Calculated properties

* SnGeBi4Te8 (C2/m): GLLB-SC theoretical smallest direct gap 0.812 eV
* In3AsSb2(010) surface (Imm2, orthorhombic), slab thickness = 20.3 Å: revTPSS theoretical smallest direct gap 0.222 eV
* AlSb (F-43m, cubic): HSE06@PBE theoretical smallest direct gap 2.136 eV; vs experimental value: smallest direct gap 2.39 eV (extrapolated to 0 K)
* MgZnSSe(11-20) surface (P3m1, trigonal), slab thickness = 10.1 Å: HSE06@PBE theoretical smallest direct gap 3.384 eV